Hg4PbSe2Te3 (#119) was studied in DFT (r2SCAN), where its mass per unit volume equals 7.317 g/cm^3, its mean nearest-neighbour distance equals 2.792 Å, its length of lattice vector a equals 4.600 Å, its unit-cell edge length c equals 33.25 Å and its ⟨d_NN⟩ (Pb site, 4-fold coordination) equals 3.130 Å.
MgGeO3 ilmenite (-1% axial strain in the [0001] direction) was studied in HSE06+BSE, where its 589 nm refractive index with excitonic contributions included equals 1.906. In the lab, unstrained MgGeO3 (phase not stated) shows a refractive index of 1.741 (at 589 nm, least principal value).
Within HSEsol, Rb4H2O2BrCl (#6) is found to have a Rb2HOBr–Rb2HOCl mixing energy (P21/m endmembers as reference) of 1.99 meV per atom.
K3Ta2BiO9 (P-3m1) was studied in DFT (PBEsol) (remark: without LO-TO splitting), where its highest Γ-point phonon frequency equals 870 cm^-1.
Within PBEsol+SOC, MoTi (#227) is found to have a density of states within about 0.2 eV of the Fermi energy of 1.541 states/eV per atom and a Fermi velocity averaged over the Fermi surface of 3.908 10⁵ m/s.
NbHfCN (#160) was studied in HSE12, where its volume per atom equals 11 Å³ per atom.
Within HSE12s, Nb2Cu3O8 (#2) (remark: not the ground state) is found to have a largest on-site spin moment of 0.829 μ_B. Experimentally, it has an ordered moment of 0.69 μB (triclinic, polar helicoidal magnetic phase, powder, for Cu, 1.6 K).
SO2 (#19) (under +4.5% shear between [001] and [010]) was studied in rVV10, where its strain energy equals 1.084 meV per atom and its τ_shear equals 0.452 GPa.
Within AM05, SrAgGa (Imm2) (remark: doubtful: it includes the strain energy of another functional's geometry) is found to have a formation energy from the elements of -0.4 eV/atom.
Within MACE-MPA-0 (machine-learned potential), Cu2MgGeTe4 (#121) is found to have a volume per atom of 29 Å³ per atom.
B2CS (#122) was studied in DFT-LDA, where its formation energy from the elements equals -0.3 eV/atom.
Within DFT (r2SCAN), AuTi2C (#194) is found to have a mass per unit volume of 9.139 g/cm^3, a mean nearest-neighbour distance of 2.302 Å, a length of lattice vector a of 3.061 Å, a unit-cell edge length c of 13.64 Å and a ⟨d_NN⟩ (Ti site, 3-fold coordination) of 2.117 Å.
AuCa2O2Br (#166) (-4.5% biaxial strain in (0001), no Poisson relaxation) was studied in r2SCAN+D3(BJ), where its calculated electronic band gap equals 3.3 eV.
Within r2SCAN+SOC, RuBaAs (#129) is found to have a density of states within about 0.2 eV of the Fermi energy of 0.630 states/eV per atom.
V4Rh (C2/m) was studied in MACE-MPA-0 (machine-learned potential), where its lowest zone-center optical phonon frequency (negative if imaginary) equals 113.8 cm^-1.
CdMg4SSe4 (Imm2) was studied in DFT (PBEsol), where its θ_D from elastic constants equals 235.6 K.